{"compound": "MoRu5", "space_group": "Cmmm", "system": "at 1.5 GPa", "method": "revTPSS", "density of electronic states g(E) within roughly 0.2 eV on either side of the Fermi level [states/eV per atom]": 1.072}
{"compound": "Ge2ZrF8", "space_group": "C2/m", "system": "under uniaxial strain of +0.5% in the [010] direction", "method": "DFT-HSE06", "calculated smallest valence-to-conduction band gap at the same k-point [eV]": 5.695}
{"compound": "lead sulfide (PbS)", "space_group": "R3m", "measured": "PbS (Fm-3m): hole mass = 0.1 m_e", "method": "rVV10", "mh* (harmonic average over directions) [m_e]": 0.593}
{"compound": "PuRuB4", "space_group": "Cmmm", "system": "under uniaxial strain of +3% in the [010] direction", "method": "PET-OMat-S (machine-learned potential)", "remark": "not the ground state", "elastic strain energy [meV per atom]": 11.10, "σ_uniaxial (tensile > 0) [GPa]": 11.48}
{"compound": "ScNbP2", "space_group": "P4/mmm", "method": "PET-OMAD-S (machine-learned potential)", "B0 [GPa]": 129}
{"compound": "BiMoN3", "space_group": "Ama2", "system": "under uniaxial strain of -2% in the [100] direction", "method": "DFT-r2SCAN", "mean atomic volume [Å^3/atom]": 16}
{"compound": "LiZrRhSi", "space_group": "F-43m", "method": "DFT-PBEsol", "B0 [GPa]": 156}
{"compound": "silver thiophosphate (Ag3PS4)", "space_group": "Pmn2_1", "system": "under uniaxial strain of -3.6% in the [010] direction", "measured": "unstrained Ag3PS4 (Pmn21): band gap = 2.43 eV (powder, diffuse reflectance)", "method": "DFT (LDA)", "calculated smallest valence-to-conduction band gap at the same k-point [eV]": 0.895}